DFT results

Fe₂Se₂S [C2, #5] by SevenNet-0 (machine-learned potential) (remark: doubtful: it relaxed to a cell whose proportions differ from the given one's by over 8%) -> bulk elastic modulus 74 GPa
AsSeCl [C2/m] by rVV10 -> bulk elastic modulus 28 GPa
Pd₄Pt₂CoAl₂ [Cm, #8] by PET-OMat-S (machine-learned potential) -> bulk elastic modulus 168 GPa
NiAs-type ZrTe by DFT-PBEsol -> bulk elastic modulus 105 GPa
Ag₂In₂SeTe₃ [C2, #5] by PET-OMAD-S+D3(BJ) (machine-learned potential) -> bulk elastic modulus 47 GPa
Mo₂Co₃RhCu₂ [C222, #21] by SevenNet-l3i5 (machine-learned potential) -> bulk elastic modulus 234 GPa
Bi₄Te₄SeS [P2/m, #10] by rev-vdW-DF2 -> bulk elastic modulus 32 GPa
BeZnSn2As4 [I-42m] by DFT-PBEsol -> bulk elastic modulus 65 GPa
Be₂GeSiAs₃P [P1, #1] by DFT-r2SCAN -> bulk elastic modulus 84 GPa
InSe [C2/m, #12] by PET-MAD-S 1.6+D3(BJ) (machine-learned potential) -> bulk elastic modulus 28 GPa [experiment: bulk modulus 44 GPa (equation-of-state fit)]
CsCrVCl₆ [P312, #149] by DFT-PBEsol -> bulk elastic modulus 22 GPa
FeNi₆ [R-3, #148] by DFT-PBEsol -> bulk elastic modulus 227 GPa
SrCa₃Mg₄ [P4/mmm, #123] by MACE-MPA-0 (machine-learned potential) -> bulk elastic modulus 24 GPa
Mg₅Zr₃Ta [Imm2, #44] by PET-OMAD-S (machine-learned potential) -> bulk elastic modulus 56 GPa
Ga2TeSe4 [C2/m] by rVV10 -> bulk elastic modulus 23 GPa
Rh₃Co₃Ru₂ [P2/m, #10] by SevenNet-0 (machine-learned potential) -> bulk elastic modulus 244 GPa
1T-PtS₂ by HSE06+D3(BJ) -> bulk elastic modulus 66 GPa
Ga₇AlP₄As₄ [R3m, #160] by GFN1-xTB (tight binding) -> bulk elastic modulus 63 GPa
Y₂Au₂Zn₃ [C2/m, #12] by PET-MAD-S 1.6 (machine-learned potential) -> bulk elastic modulus 88 GPa
BaMoFeP₂ [I-4m2, #119] by SevenNet-l3i5 (machine-learned potential) -> bulk elastic modulus 69 GPa
SrAu₂Ge₂ [P4/nmm, #129] by DFT-PBEsol -> bulk elastic modulus 83 GPa
Pt₄Pd₅Zn [Pmmm, #47] by DFT-PBEsol -> bulk elastic modulus 229 GPa
Pt₇Cu₅ [Pmm2, #25] by MACE-MPA-0 (machine-learned potential) -> bulk elastic modulus 204 GPa
CuSbSe [Pnma, #62] by DFT-PBEsol -> bulk elastic modulus 60 GPa